Within DFT-PBEsol, the (11-20) face of millerite (nickel sulphide) in R3m (t_film = 9.4 Å) is found to have an E_vac − E_F of 5.31 eV.
Measurements on the (110) surface of Cu (Fm-3m) find a work function of 4.45 eV (fcc, (110) face). Within DFT (LDA), a copper(110) slab (t_film = 13.9 Å) is found to have an E_vac − E_F of 4.57 eV.
Within DFT-PBEsol, a Bh CoPt(11-20) slab (t_film = 8.0 Å) is found to have an E_vac − E_F of 5.10 eV.
A (101)-oriented slab of BaCu2As2 (~8 Å thick, indexed on the ordered crystal's axes, outermost As replaced by Bi) was studied in DFT-PBEsol, where its E_vac − E_F equals 4.49 eV.
Experimentally, CoSi2 (Fm-3m) has a work function of 4.77 eV (photoemission in ultrahigh vacuum). Within DFT-PBE, a fluorite-type cobalt disilicide(110) slab (t_film = 7.5 Å) is found to have an E_vac − E_F of 4.96 eV.
A (100)-oriented slab of Pt2NiTe3 (~8 Å thick, indexed on the ordered crystal's axes, outermost Te replaced by Se) was studied in DFT-PBEsol, where its E_vac − E_F equals 4.94 eV.
A P atom occupying a S lattice site (site 1 of 3) in a sheet of HfZrS3Se (8.33% P doping) was studied in DFT (LDA) (remark: doubtful: the k-mesh, or the interpolation on it, may be too coarse), where its E_vac − E_F equals 6.31 eV.
Within SCAN, a Fe2P-type Pt2Ge(10-10) slab in P-62m (t_film = 5.9 Å) is found to have an E_vac − E_F of 5.15 eV.
Within DFT (LDA), the neutral N vacancy in a sheet of aluminium nitride (32-atom supercell) is found to have an E_vac − E_F of 2.86 eV.
A 2D sheet of HfZrSe2Te2 in P2/m (1 layer thick) was studied in DFT (LDA) (remark: doubtful), where its E_vac − E_F equals 5.06 eV.
Measurements on the (111) surface of Au (Fm-3m) find a work function of 5.3 eV (single crystal, (111) face). The (111) surface of Au in Fm-3m (18.8 Å film) was studied in PBE+D3, where its E_vac − E_F equals 5.24 eV.
Within DFT-PBE, a Zr2TiN3(001) slab in I4/mmm (t_film = 20.3 Å) is found to have an E_vac − E_F of 2.21 eV.
The (11-20) surface of Li2Mg4CoAu in R-3m (6.8 Å film) was studied in WC, where its E_vac − E_F equals 3.42 eV.
The (010) surface of TiPtSi in Pnma (9.4 Å film) was studied in DFT-PBEsol, where its E_vac − E_F equals 4.75 eV.
A (001)-oriented slab of HfVGe (around 7 Å in thickness, indices relative to the ordered structure's axes) was studied in DFT-PBE, where its E_vac − E_F equals 3.17 eV.
Within DFT-PBEsol, a (010) film of PdNiSi2 (about 12 Å thick (on the ordered crystal's own axes), with Pt for the outermost Pd) is found to have an E_vac − E_F of 4.77 eV.
Within PBE+D3(BJ), a 2D sheet of NbWS3Se in Cm (1 layer thick) (remark: doubtful) is found to have an E_vac − E_F of 5.83 eV.
Experimentally, Ti (hcp, P63/mmc) has a work function of 4.33 eV. Within vdW-DF-cx, a fcc titanium(111) slab (t_film = 19.0 Å) is found to have an E_vac − E_F of 4.59 eV.
Within DFT-r2SCAN, a TiIrSi2(010) slab in P21/m (t_film = 6.0 Å) is found to have an E_vac − E_F of 4.69 eV.
Within DFT-PBEsol, a TaCo3(0001) slab in R-3m (t_film = 10.3 Å) is found to have an E_vac − E_F of 5.01 eV.
Within DFT-PBEsol, the (11-20) surface of FeCo2 in P-6m2 (6.1 Å film) is found to have an E_vac − E_F of 4.44 eV.
Within DFT (LDA), a 2D sheet of 3R-niobium(IV) sulfide (thickness of 3 layers) is found to have an E_vac − E_F of 6.37 eV.
Within PBE+D3(BJ), a sheet of Mo2ReS3Se3 in Cm (1 layer) (remark: doubtful) is found to have an E_vac − E_F of 3.98 eV.
a Ti4CS(100) slab in I-4m2 (t_film = 4.5 Å) was studied in DFT-PBEsol, where its E_vac − E_F equals 3.72 eV.